Simulation summary

compound	symmetry	system	theory	volume per atom [Å³/atom]	measured
trigonal InGa2BAs4	No. 156	-	DFT-PBE	22.6	-
β-quartz GeO2	-	-	DFT-PBEsol	16.4	GeO2 (P42/mnm): volume = 9.21 Å³/atom (diffraction)
V2AsO5	I41/amd	-	PBE+U	12.8	-
orthorhombic BiSbO4	No. 65	-	PET-OMat-S (machine-learned potential)	14.7	BiSbO4 (C2/c): volume = 12.86 Å³/atom (293 K, diffraction)
C11b WSi2	-	-	AM05	13.3	volume = 13.48 Å³/atom (diffraction)
monoclinic PbSi3 (lead silicide)	No. 10	-	DFT-PBEsol	24.0	-
trigonal ordered W0.5Mo0.5N	No. 164	-3% uniaxial strain parallel to [1-100]	DFT-PBE	10.0	-
Cu3Au-type PdAu3	-	-	DFT (LDA)	16.1	-
monoclinic ordered Hf0.5Zr0.5SiO4	No. 3	-	MACE-MPA-0 (machine-learned potential)	11.5	-
cubic Mg3NH3	No. 221	-	DFT (LDA)	10.4	-
TaSiC2	P3m1	P3m1 order with 25% unlike pairs	DFT-PBEsol	12.1	-
BaSnZr2O6	Pmm2	-	AM05	14.6	-
tetragonal Y2Sc2InN5 (yttrium scandium indium nitride)	No. 107	-1% isotropic strain within the (001) plane	MACE-MPA-0 (machine-learned potential)	13.1	-
trigonal Pb3ZrTi2O9 (lead zirconium titanium oxide)	No. 164	-	r²SCAN+rVV10	12.9	-
orthorhombic Sr2TiSnO6 (strontium titanium tin oxide)	No. 25	-	MACE-MPA-0 (machine-learned potential)	13.1	-
rhombohedral TiCrO3 (titanium chromium oxide)	No. 148	-	MACE-MPA-0 (machine-learned potential)	11.1	-
rhombohedral LuCuO2 (lutetium copper oxide)	No. 166	at 1.5 GPa	PET-MAD-S 1.6+D3(BJ) (machine-learned potential)	14.1	-
orthorhombic ordered Zr0.25Ti0.75O2	No. 21	-	DFT-PBEsol	12.1	-
tetragonal ordered AlAs0.5Sb0.5	No. 115	-	PET-MAD-S 1.6 (machine-learned potential)	26.1	-
hexagonal ordered Sn0.25Ge0.75	No. 186	+1.5% uniaxial strain parallel to [0001]	DFT-PBE	27.2	-
tetragonal ordered Hf0.5Zr0.5O2	No. 115	+1% uniaxial strain parallel to [100]	DFT-PBE	11.4	-
rhombohedral In5NAs4	No. 160	-	GFN1-xTB (tight binding)	25.3	-
rhombohedral SnCdSe2 (tin cadmium selenide)	No. 160	-	DFT-PBEsol	28.5	-
GaAlAsSb	P3m1	-0.5% uniaxial strain along [1-100]	DFT-PBE	26.7	-